Computed values

## Si5C4Ge [R3m]
rev-vdW-DF2 results
lattice constant a: 2.895 Å
lattice constant c: 51.38 Å
density: 3.489 g/cm³
mean distance to the nearest neighbour: 1.901 Å

## SnO2 [I4_1/amd], using the TiO2 cell parameters
SevenNet-0+D3(BJ) (machine-learned potential) results
remark: without LO-TO splitting
top optical phonon: 970 cm⁻¹
measured: unstrained SnO2 (rutile, P42/mnm): highest zone-centre phonon = 776 cm⁻¹ (B2g Raman)

## M'-type TaYO4, -1.6% (001) biaxial strain
GGA-PBE results
computed band gap: 4.01 eV
measured: unstrained TaYO4 (P2/c): band gap = 5.1 eV (powder, absorption edge and luminescence excitation)

## CoMnS2 [R-3m]
PET-OMat-S (machine-learned potential) results
volume: 14.8 Å³ per atom

## AlIn3P4 [P-43m]
GGA-PBEsol results
hole mass (harmonic mean over directions): 0.222 m_e

## Y4As2Se3 [P-6m2]
PET-MAD-S 1.6+D3(BJ) (machine-learned potential) results
energy of formation: -1.70 eV per atom

## h-BN, at a pressure of 4 GPa
rev-vdW-DF2 results
lowest optical phonon at the zone centre (negative if imaginary): 54.11 cm⁻¹

## GeSi2 [I-4m2], -0.5% (001) biaxial strain
Tersoff (force field) results
remark: without LO-TO splitting
top optical phonon: 518 cm⁻¹

## YSc2N3 [P4/mmm], +0.75% biaxial strain in the (100) plane
PET-MAD-S 1.6 (machine-learned potential) results
volume: 12.7 Å³ per atom

## MgScAlO4 [R3m], +1.5% biaxial strain in the (0001) plane, other dimensions held
GGA-PBE results
lowest optical phonon at the zone centre (negative if imaginary): 137.6 cm⁻¹
mean electronic relative permittivity: 3.683
long-wavelength refractive index (mean over directions): 1.919
birefringence (extraordinary less ordinary index): -0.119
measured: unstrained MgScAlO4 (R-3m): refractive index = 1.8148 (at 1690 nm, in the basal plane, Mueller-matrix ellipsometry)

## HfGeSi2O8 [Pm]
GGA-PBE results
hole mass (harmonic mean over directions): 1.654 m_e

## Pb2ZrHfO6 [P4/mmm]
GGA-PBE results
energy of formation: -2.51 eV per atom